{"compound": "rorisite (CaFCl)", "space_group": "P4/nmm", "method": "r²SCAN", "computed minimum vertical band gap [eV]": 6.305}
{"compound": "CdMg₅Te₆", "space_group": "C2", "method": "HSE06@PBE", "computed minimum vertical band gap [eV]": 1.822}
{"compound": "MgHgZn₂Te₄", "space_group": "P-4m2", "system": "[100] axis strained uniaxially by -2.25%", "method": "HSE", "computed minimum vertical band gap [eV]": 1.386}
{"compound": "GeZrO₄", "space_group": "P-4m2", "system": "with the lattice vectors of HfZrO₄", "method": "GW (G₀W₀@LDA)", "computed minimum vertical band gap [eV]": 0.734}
{"compound": "In₃GaSe₄", "space_group": "P3m1", "system": "(10-10) plane strained biaxially by +2%, remaining dimensions unchanged", "method": "r²SCAN+D3(BJ)", "computed minimum vertical band gap [eV]": 0.638}
{"compound": "cubic perovskite barium zirconium oxide", "system": "ε_biax = +2% in the (111) plane", "method": "GW (G₀W₀@PBEsol)", "computed minimum vertical band gap [eV]": 4.639, "measured": "unstrained BaZrO3 (cubic perovskite, Pm-3m): smallest direct gap = 5.3 eV (Γ-Γ)"}
{"compound": "PbTi₂SnO₆", "space_group": "P4/mmm", "system": "under 3 GPa", "method": "GGA-PBEsol", "computed minimum vertical band gap [eV]": 1.255}
{"compound": "rock-salt sodium bromide", "system": "ε_biax = +1.5% in the (111) plane", "method": "GW (G₀W₀@PBE)", "computed minimum vertical band gap [eV]": 6.369, "measured": "unstrained NaBr (Fm-3m): band gap = 7.4 eV"}
{"compound": "HfZr3O8", "space_group": "C2/m", "method": "GGA-PBE", "computed minimum vertical band gap [eV]": 3.737}
{"compound": "MgZnS2", "space_group": "P4/mmm", "method": "r²SCAN", "computed minimum vertical band gap [eV]": 1.408}
{"compound": "In₆P₅As", "space_group": "C222", "system": "ε_biax = +2% in the (001) plane", "method": "PBE+D3(BJ)", "computed minimum vertical band gap [eV]": 0.255}
{"compound": "WMoSe₄", "space_group": "P-6m2", "method": "DFT-LDA", "computed minimum vertical band gap [eV]": 1.275, "measured": "WMoSe4 (alloy, P63/mmc): smallest direct gap = 1.56 eV (optical absorption at room temperature)"}